DFT results

Q: What does r2SCAN give for Cd3HgSTe3 in R3m (on the lattice of Pb3HgSTe3) (remark: doubtful: a control may not isolate what it is meant to, or may not be quite as described)?
A: The density of electronic states g(E) within roughly 0.2 eV on either side of the Fermi level is 0.258 states/eV per atom.

Task: estimate the LDA result for SrLiSn intermetallic in P-6m2 (remark: doubtful).
Answer: mean carrier speed at the Fermi energy 7.108 10⁵ m/s

Task: estimate the PET-OMat-S (machine-learned potential) result for BaAu3Ni2 in P6/mmm.
Answer: modulus of rigidity (Hill average) 35.41 GPa, Hill-averaged Young's modulus 94.27 GPa, elastic stiffness constant C11 121.3 GPa, elastic stiffness constant C12 68.49 GPa, elastic stiffness constant C13 76.63 GPa and elastic stiffness constant C33 163.2 GPa

Task: estimate the PET-MAD-S 1.6 (machine-learned potential) result for L10 CuAu in P4/mmm (+1.6% axial strain in the [110] direction).
Answer: strain energy 0.488 meV atom⁻¹ and stress along the uniaxial loading direction (positive for tension) 0.617 GPa

Task: estimate the r2SCAN result for Mg4IrPdIn2 intermetallic in P-6m2.
Answer: density of electronic states g(E) within roughly 0.2 eV on either side of the Fermi level 0.486 states/eV per atom, modulus of rigidity (Hill average) 29.29 GPa, Hill-averaged Young's modulus 78.72 GPa, elastic stiffness constant C11 150.6 GPa, elastic stiffness constant C12 96.55 GPa and elastic stiffness constant C13 41.07 GPa

Q: What does r2SCAN give for NiSn2P3 (nickel tin phosphide) in Cm?
A: The average distance from the Sn site to its 4 nearest neighbors is 2.567 Å.

Q: What does r2SCAN give for Heusler GaCo2Fe?
A: The magnetic moment per atom is 1.29 μB per atom.
When it is measured, the saturation moment per atom is 1.292 μB.

Task: estimate the TASK result for lead zirconate in R-3c (+4.5% shear, axes [1-100] and [0001]).
Answer: conduction-band effective mass 0.38 mₑ

Q: What does PET-OMAD-S (machine-learned potential) give for InGaAl5P7 in R3m?
A: The V/N is 21.1 Å3/atom.

Task: estimate the BLYP result for KFeP (potassium iron phosphide) in P4/nmm (at 1.5 gigapascals).
Answer: density of electronic states g(E) within roughly 0.2 eV on either side of the Fermi level 0.551 states/eV per atom

Task: estimate the LDA+SOC result for Ta3RhFe2Al3 intermetallic in P-62m.
Answer: calculated E_gap 0.00 eV

Q: What does HSE06+D3 give for C6H10BrNO2 in P-1?
A: The V/N is 9.5 Å3/atom.

Task: estimate the HSE06 result for NiSr2O3Cl in P4/nmm.
Answer: heat of formation -2.18 eV per atom

Task: estimate the r2SCAN result for platinum monoboride in Cmcm (fixed NiB cell).
Answer: density of electronic states g(E) within roughly 0.2 eV on either side of the Fermi level 0.164 states/eV per atom and mean carrier speed at the Fermi energy 9.317 10⁵ m/s

Q: What does SCAN give for CdIr2Ga2 in P4/mbm (on the lattice of MgIr2Ga2)?
A: The density of electronic states g(E) within roughly 0.2 eV on either side of the Fermi level is 0.240 states/eV per atom.

Task: estimate the LAK result for Fe2Cr3O8 (iron chromium oxide) in R3m.
Answer: density of electronic states g(E) within roughly 0.4 eV on either side of the Fermi level 0.380 states/eV per atom, degree of spin polarisation around E_F 99.73 % and maximum atom-resolved spin moment 3.954 μ_B

Task: estimate the MS1 result for NiSrSO6 in P312.
Answer: calculated E_gap 1.85 eV

Task: estimate the HSE06+D3 result for nitrous oxide in Pnma (at 8 gigapascals).
Answer: calculated direct band gap 7.308 eV

Q: What does GAM give for Ta5Mn4Ni intermetallic in P4/mmm (+3% biaxial strain in (001), no Poisson relaxation)?
A: The density of electronic states g(E) within roughly 0.2 eV on either side of the Fermi level is 0.669 states/eV per atom, the strain energy is 38.70 meV atom⁻¹ and the direction-averaged in-plane stress σ_ip (positive for tension) is 14.04 GPa.

Q: What does r2SCAN give for SrYFe2O5 (strontium yttrium iron oxide) in P4/mmm?
A: The unit-cell edge length a is 3.879 Å, the c lattice constant is 7.321 Å, the ρ is 5.551 g/cm3 and the average nearest-neighbor distance is 2.097 Å.

Task: estimate the LDA result for Pd8Mn in I4/mmm (spins ferromagnetic).
Answer: calculated E_gap 0.00 eV

Task: estimate the LDA result for Ag2CoGeSe4 in Pmn21 (spins up-down-up-down) (remark: doubtful: this method may have relaxed the cell to another structure than the given one).
Answer: magnetic moment per atom 0.00 μB per atom

Q: What does r2SCAN give for Ti2NbWCo4Al4 in Cm?
A: The V/N is 13.5 Å3/atom.

Q: What does r2SCAN give for tungsten trioxide in R-3c (fixed TeO3 cell)?
A: The elastic stiffness constant C44 is 128.2 GPa, the VRH Poisson's ratio is 0.121, the longitudinal sound speed in the polycrystalline material is 5.290 km s⁻¹, the transverse wave speed c_T in a polycrystalline solid is 3.473 km s⁻¹ and the Debye temperature derived from elastic moduli is 502.0 K.
Measurements on unstrained WO3 (phase not stated) find a Debye temperature of 380 K (1 to 55 K, calorimetric, heat capacity).